{"compound": "LaGeAlTiO6", "space_group": "F-43m, no. 216", "method": "DFT-PBEsol", "formation enthalpy [eV per atom]": -2.79}
{"compound": "In2NP", "space_group": "P3m1", "method": "DFT-PBE", "formation enthalpy [eV per atom]": 0.09}
{"compound": "Ba2ZrTiO6", "space_group": "P4mm", "method": "MACE-MPA-0 (machine-learned potential)", "formation enthalpy [eV per atom]": -3.30}
{"compound": "Ga2ZnSnO6", "space_group": "P-6m2, no. 187", "method": "MACE-MPA-0 (machine-learned potential)", "formation enthalpy [eV per atom]": -1.52}
{"compound": "BaFe2TiO6", "space_group": "P4/mmm", "method": "DFT-PBEsol", "remark": "doubtful", "formation enthalpy [eV per atom]": -1.81}
{"compound": "PdCoSi", "space_group": "P-62m, no. 189", "method": "DFT-PBEsol", "formation enthalpy [eV per atom]": -0.56}
{"compound": "AlPt3", "space_group": "Pm-3m", "experiment": "AlPt3 (P4/mbm): formation enthalpy -280 kJ/mol (quoted from the de Boer 1988 and Pretorius 1991 compilations)", "method": "AM05", "formation enthalpy [eV per atom]": -0.71}
{"compound": "Cr5FeSe3Te3", "space_group": "P3m1, no. 156", "method": "PET-OMat-S (machine-learned potential)", "formation enthalpy [eV per atom]": -0.11}